Computed values

With DFT-PBEsol, we obtain for Ga7As6Sb (I-4m2, No. 119) a lattice constant a of 4.056 Å, a lattice constant c of 39.96 Å, a density of 5.351 g/cm³ and a mean distance to the nearest neighbour of 2.471 Å. Calculations on HfNb2MoSi4 (Pmmm, No. 47) (under an applied pressure of 10 GPa) with DFT-PBEsol yield a lattice constant a of 3.493 Å, a lattice constant b of 4.512 Å, a lattice constant c of 7.447 Å, a density of 8.101 g/cm³ and a mean distance to the nearest neighbour of 2.536 Å. Calculations on PbGeAs2 (R3m, No. 160) with rev-vdW-DF2 yield a lattice constant a of 4.002 Å, a lattice constant c of 26.62 Å, a density of 5.798 g/cm³ and a mean distance to the nearest neighbour of 2.542 Å. As measured, GeF2 (P212121) has a = 4.682, b = 5.158, c = 8.312 Å (diffraction, on the paper's own axes) and a density of 3.64 g/cm³ (orthorhombic, 298 K). With rev-vdW-DF2, we obtain for GeF2 (P212121) a lattice constant a of 4.576 Å, a lattice constant b of 5.187 Å, a lattice constant c of 7.954 Å, a density of 3.892 g/cm³ and a mean distance to the nearest neighbour of 1.908 Å.